Simulation summary

hexagonal MgB$_{2}$ by r2SCAN → G 128 GPa, tensile modulus 300 GPa, Poisson's ratio (μ) 0.17, density 2.66 g/cm³, inverse volume compressibility 149 GPa, A$_{U}$ 1.1 [experiment: shear modulus 115.6 GPa (polycrystal, 295 K, resonant ultrasound spectroscopy), Young's modulus 273.5 GPa (ceramic, resonant ultrasound spectroscopy), Poisson's ratio 0.183 (ceramic, resonant ultrasound spectroscopy), density 2.633 g/cm³ (AlB2 type, powder, calculated from lattice constants, X-ray), bulk modulus 155 GPa (hexagonal MgB2 (AlB2 type), powder, 300 K, synchrotron x-ray diffraction in diamond anvil cell)]
TbPtGa in Pnma by r2SCAN → G 33.2 GPa, tensile modulus 91.4 GPa, Poisson's ratio (μ) 0.38, density 12 g/cm³, inverse volume compressibility 121 GPa, A$_{U}$ 1.1
ZnVP2O7 in P-1 by r²SCAN+U → G 52.5 GPa, tensile modulus 130 GPa, Poisson's ratio (μ) 0.24, density 3.94 g/cm³, inverse volume compressibility 73.9 GPa, A$_{U}$ 1.1
CuMn$_{5}$S$_{8}$ in F$\bar{4}$3m by r2SCAN → G 18.4 GPa, tensile modulus 51.2 GPa, Poisson's ratio (μ) 0.39, density 3.92 g/cm³, inverse volume compressibility 77.1 GPa, A$_{U}$ 6.4
SrAl$_{2}$Ge$_{2}$ in P$\bar{3}$m1 by r2SCAN → G 45.3 GPa, tensile modulus 109 GPa, Poisson's ratio (μ) 0.20, density 4.12 g/cm³, inverse volume compressibility 60.7 GPa, A$_{U}$ 0.32
CdPtRh$_{2}$O$_{6}$ in Cmmm by r2SCAN → G 73.6 GPa, tensile modulus 198 GPa, Poisson's ratio (μ) 0.34, density 8.84 g/cm³, inverse volume compressibility 208 GPa, A$_{U}$ 0.76
Cu$_{3}$MgCr$_{8}$Se$_{16}$ in R3m by r2SCAN → G 27.0 GPa, tensile modulus 72.6 GPa, Poisson's ratio (μ) 0.34, density 5.49 g/cm³, inverse volume compressibility 77.2 GPa, A$_{U}$ 0.02
C$_{8}$H$_{9}$NOS in P$\bar{1}$ by r²SCAN+rVV10 → G 6.4 GPa, tensile modulus 16.4 GPa, Poisson's ratio (μ) 0.27, density 1.45 g/cm³, inverse volume compressibility 11.3 GPa, A$_{U}$ 1.9
FeNi3 in Pmmm by r2SCAN → G 96.0 GPa, tensile modulus 250 GPa, Poisson's ratio (μ) 0.30, density 8.88 g/cm³, inverse volume compressibility 208 GPa, A$_{U}$ 1.2
TaNiAu2 in P4mm by r2SCAN → G 33.5 GPa, tensile modulus 94.7 GPa, Poisson's ratio (μ) 0.41, density 16.7 g/cm³, inverse volume compressibility 181 GPa, A$_{U}$ 2.3
Pr$_{2}$MgNi$_{2}$ in P4/mbm by r2SCAN → G 24.6 GPa, tensile modulus 65.4 GPa, Poisson's ratio (μ) 0.33, density 6.34 g/cm³, inverse volume compressibility 62.5 GPa, A$_{U}$ 0.81
AgMgRuF$_{6}$ in P$\bar{3}$1c by r2SCAN → G 16.8 GPa, tensile modulus 45.9 GPa, Poisson's ratio (μ) 0.36, density 4.57 g/cm³, inverse volume compressibility 51.6 GPa, A$_{U}$ 0.69
RbCeS$_{2}$ in R$\bar{3}$m by r²SCAN+rVV10 → G 25.0 GPa, tensile modulus 62.8 GPa, Poisson's ratio (μ) 0.26, density 4.06 g/cm³, inverse volume compressibility 42.6 GPa, A$_{U}$ 0.61
MgPd$_{4}$P$_{2}$ in Cmmm by r2SCAN → G 31.7 GPa, tensile modulus 88.6 GPa, Poisson's ratio (μ) 0.40, density 7.85 g/cm³, inverse volume compressibility 141 GPa, A$_{U}$ 2.5
MgGaAlTe$_{3}$Se in P1 by r²SCAN+rVV10 → G 18.1 GPa, tensile modulus 46.1 GPa, Poisson's ratio (μ) 0.27, density 4.57 g/cm³, inverse volume compressibility 33.4 GPa, A$_{U}$ 1.3
PtSeCl in P4$_{2}$/mmc by r2SCAN → G 19.0 GPa, tensile modulus 48.7 GPa, Poisson's ratio (μ) 0.28, density 7.29 g/cm³, inverse volume compressibility 36.2 GPa, A$_{U}$ 1.8